Simulation summary

formula & symmetry & system & experiment & method & remark & result \\
\hline
YFe2SiP & I4mm & - & - & HISS & - & calculated band gap 0.00 eV \\
FeInB$_2$O$_6$ & R$\bar{3}$ & ε_[11$\bar{2}$0] = -1%, uniaxial & - & PBEsol & not the ground state & net moment 0.50 μB per atom \\
epsilon-indium monoselenide & - & at 6 GPa & InSe (P-6m2) at ambient pressure: band gap 1.31 eV (4 K, near-band-edge photoluminescence peak) & r2SCAN+D3(BJ) & - & calculated smallest direct gap 1.101 eV \\
AuKC$_2$ & P4$_2$/mmc & - & - & r2SCAN & - & static permittivity 8.5 \\
ScK$_2$Cl$_5$ & P4/mmm & - & - & r2SCAN & doubtful & mean electron mass 2.65 electron masses \\
ZrSn2S2Se4 & P3m1 & - & - & MACE-MPA-0+D3(BJ) (machine-learned potential) & - & energy of formation -0.79 eV per atom \\
HgAu$_2$SiS$_3$Te & Cm & - & - & optB86b-vdW & doubtful: it relaxed to a cell whose proportions differ from the given one's by over 8% & calculated smallest direct gap 0.105 eV \\
PtSr$_2$TeO$_6$ & C2/m & - & - & PBEsol & - & static permittivity 12.7 \\
BaPdZn2 & R-3m & - & - & optB88-vdW & without LO-TO splitting & top optical phonon 180 cm⁻¹ \\
CaMgZn2Ga & I-4m2 & - & - & HSE03 & - & lowest optical phonon at the zone centre (negative if imaginary) 97.50 cm⁻¹ \\
Sc2NiAs & Amm2 & - & - & r2SCAN & - & volume 17.7 Å³ per atom \\
Cu$_2$Au$_3$La & P6/mmm & - & - & HSE06 & - & density of states within about 0.2 eV of the Fermi level 0.525 states/eV per atom \\
stannite Cu2HgSnSe4 & I-42m & +1.5% uniaxial strain along [110], other dimensions held & - & SevenNet-l3i5+D3(BJ) (machine-learned potential) & - & lowest optical phonon at the zone centre (negative if imaginary) 31.57 cm⁻¹ \\
SnCuZr$_2$ & P4/mmm & - & - & r2SCAN & without LO-TO splitting & top optical phonon 244 cm⁻¹ \\
Hg$_2$ZnAu$_6$Pt$_3$ & Cmm2 & - & - & r2SCAN & - & volume 17.2 Å³ per atom \\
Ru2TiMoSi4 & Pm & - & - & r2SCAN & doubtful & electron-phonon coupling constant λ 0.809; electrons' mean free path at 300 K 2.199 nm \\
VPO$_5$ (vanadium oxyphosphate) & P4/nmm & - & VPO5 (Pnma): volume 11.87 Å³/atom (diffraction) & PBEsol+U+D3(BJ)-ATM & - & volume 11.4 Å³ per atom \\
Sn4TiS4Se6 & P3m1 & - & - & rVV10 & - & lowest optical phonon at the zone centre (negative if imaginary) -51.95 cm⁻¹ \\
Hf3TaO & Pm-3m & +4.5% uniaxial strain along [110] & - & PBEsol & - & calculated band gap 0.00 eV \\
Li2O & Fm-3m & - & volume 8.22 Å³/atom (diffraction) & BLYP & - & volume 8.4 Å³ per atom \\
TiSnO4 & I-4m2 & - & - & r2SCAN & without LO-TO splitting & top optical phonon 781 cm⁻¹ \\
Ti$_3$N & R$\bar{3}$c & - & - & r2SCAN & - & resistivity from phonons at 300 K (in the basal plane) 112.9 μΩ cm; resistivity from phonons at 300 K (along c) 56.77 μΩ cm; electron-phonon coupling constant λ 0.586; electrons' mean free path at 300 K 1.895 nm \\
CdAgPO$_4$ & I$\bar{4}$ & - & - & r2SCAN & - & density 4.737 g/cm³; mean distance to the nearest neighbour 1.751 Å; lattice constant a 5.454 Å; lattice constant c 7.431 Å; mean distance from the Ag site to its 4 nearest neighbours 2.359 Å \\
BN (boron nitride) & P$\bar{6}$m2 & at 1.5 GPa & BN (cubic, F-43m) at ambient pressure: thermal conductivity 740 W/(m K) (296 K); BN (hexagonal (α-BN), P63/mmc) at ambient pressure: thermal conductivity 2.9 W/(m K) (along c); BN (hexagonal) at ambient pressure: thermal conductivity 3.9 W/(cm K) (polycrystal, in the basal plane, 298 K, compression-annealed pyrolytic, 2.18 g/cm3, 2 deg mosaic spread, steady-state heat flow) & rev-vdW-DF2 & doubtful: two programs disagree under rev-vdW-DF2 & mean lattice thermal conductivity at 300 K 255.4 W/(m K); lattice thermal conductivity across the c axis at 300 K 378.9 W/(m K); lattice thermal conductivity along the c axis at 300 K 8.474 W/(m K); mean lattice thermal conductivity at 300 K with a single isotope of each element 308.9 W/(m K) \\
Sn$_2$Cd$_2$AsSb$_3$ & C2 & ε_[100] = +1.5%, uniaxial & - & HSE06 & - & volume 33.3 Å³ per atom \\
ZrTiSnS6 & P3m1 & +2% uniaxial strain along [11-20], other dimensions held & - & TPSSh & - & calculated smallest direct gap 1.105 eV \\
Ag$_5$Au & P$\bar{6}$2m & - & - & r2SCAN & - & energy of formation -0.03 eV per atom \\
In$_2$AuPd & P4/mmm & at 10 GPa & - & r2SCAN & - & volume 17.3 Å³ per atom \\
GaKH & R$\bar{3}$m & - & - & PBEsol & - & shear modulus (Hill average) 14.61 GPa; Young's modulus (Hill average) 35.54 GPa; elastic constant C11 54.30 GPa; elastic constant C12 12.11 GPa; elastic constant C13 8.45 GPa; elastic constant C33 29.73 GPa \\
PdBaO$_3$ & P6$_3$mc & - & - & r2SCAN & - & static permittivity 14.9 \\
MgBa$_4$Te$_5$ & R$\bar{3}$m & - & - & PET-OMAD-S+D3(BJ) (machine-learned potential) & without LO-TO splitting & top optical phonon 211 cm⁻¹ \\
ZnIrTiMg & F$\bar{4}$3m & - & - & r2SCAN-L & - & energy of formation -0.49 eV per atom \\